crystal, symmetry, case, measured, method, remark, result
multilayer Ti3C2 MXene, -, at p = 8 GPa, -, PBEsol, -, unit cell dimension a 2.998 angstrom; unit cell dimension c 14.69 angstrom; calculated density 4.870 g/cm³; mean NN distance 2.055 angstrom; shortest C nearest-neighbour distance 2.032 angstrom; distance from carbon to the furthest atom in its first coordination sphere 2.147 angstrom
BaSrHgSb2, "P3m1, no. 156", -, -, PET-OMAD-S (machine-learned potential), -, cell volume per atom 34 Å³ per atom
Ba2TiSnO6, "P4/mmm, no. 123", +2% [100] uniaxial strain, -, PBEsol, -, cell volume per atom 14 Å³ per atom
Ga2SbBi, "P4mm, no. 99", -, -, LDA, doubtful, average DOS within approximately ±0.2 eV of the Fermi level 0.274 states/eV per atom; Fermi-surface average of vF 6.030 10⁵ m/s
SrLiMnAs2, I-4m2, -, -, WC, -, average DOS within approximately ±0.2 eV of the Fermi level 0.323 states/eV per atom; spin polarization near the Fermi level 21.87 %; largest local spin magnetic moment μ_spin 3.397 μB
Hf2ZrSiO8, I-4m2, -, -, PBEsol, -, computed Eg^dir 4.144 eV
TiPtTe4, "P2/m, no. 10", at p = 6 GPa, -, PBEsol, -, net magnetic moment μ 0.0 μB per atom
In3GaSb3As, "Amm2, no. 38", -, -, PET-OMAD-S (machine-learned potential), -, ΘD (elastic) 203.5 K
Cu3Pd3Sb2, I-4m2, -, -, MACE-MPA-0 (machine-learned potential), -, lowest zone-center optical phonon frequency (negative if imaginary) 64.79 cm^-1
Co5Ag6Al, "P3m1, no. 156", -, -, PET-OMat-S (machine-learned potential), -, E_form 0.3 eV/atom
BeLa2Sb2Te, P-6m2, -, -, PBE, doubtful, static εr 21
SnC, P63/mmc, on the lattice of TiC, -, PBEsol, -, C44 128.2 GPa
MoReS3Se, Pm, +2% biaxial strain in the (001) plane, -, PBE+D3(BJ), -, cell volume per atom 18 Å³ per atom
TlSe-type InTe, -, -, "band gap 0.22 eV (polycrystal, optical absorption)", SCAN, -, computed E_gap 0.2 eV
ZrGeO4, P4/nbm, -, ZrGeO4 (I41/a): volume 10.41 Å³/atom (diffraction), r2SCAN, -, cell volume per atom 10 Å³ per atom
Sc2InN3, Immm, -2.4% uniaxial strain along [100], -, PBE, -, electron band mass 0.41 m_0
Ge13Si3, "Cm, no. 8", -1.5% [010] uniaxial strain, -, PBE, -, unit cell dimension a 26.51 angstrom; b lattice parameter 3.980 angstrom; unit cell dimension c 7.007 angstrom; calculated density 4.640 g/cm³; mean NN distance 2.451 angstrom; shortest Si nearest-neighbour distance 2.431 angstrom
BaCO3, "Pnma, no. 62", -, -, PBE, -, electron band mass 0.59 m_0
Ce3In, "Pm-3m, no. 221", +1.5% isotropic strain within the (110) plane, -, PBEsol, -, average DOS within approximately ±0.2 eV of the Fermi level 3.323 states/eV per atom; Fermi-surface average of vF 1.204 10⁵ m/s; spin polarization near the Fermi level 37.65 %; largest local spin magnetic moment μ_spin 0.662 μB; energy relative to the unstrained structure 3.107 meV per atom; mean in-plane stress (negative in compression) 1.609 GPa
Ga3AlAs4, "P-4m2, no. 115", -1% isotropic strain within the (001) plane, -, PET-OMat-S (machine-learned potential), -, energy relative to the unstrained structure 1.562 meV per atom; mean in-plane stress (negative in compression) -1.066 GPa
TiAg, "Pm-3m, no. 221", -, "TiAg (P4/nmm): formation enthalpy -3.199 kJ/mol (powder, direct synthesis calorimetry)", PW91, -, E_form 0.1 eV/atom
SnSbF, "P-6m2, no. 187", at p = 4 GPa, -, LDA, -, average DOS within approximately ±0.2 eV of the Fermi level 0.432 states/eV per atom; Fermi-surface average of vF 7.512 10⁵ m/s
BN, "P-6m2, no. 187", -, "BN (cubic, F-43m): shear modulus 405 GPa (polycrystal, 298 K); BN (hexagonal, P63/mmc): Young's modulus 84 GPa (ceramic)", GFN1-xTB (tight binding), -, shear modulus (VRH average) 78.62 GPa; isotropic Young's modulus in the Voigt–Reuss–Hill (VRH) scheme 195.0 GPa; C11 837.4 GPa; C12 238.7 GPa; C13 0.90 GPa
ZrSiC2, P3m1, -, -, PBEsol, -, cell volume per atom 13 Å³ per atom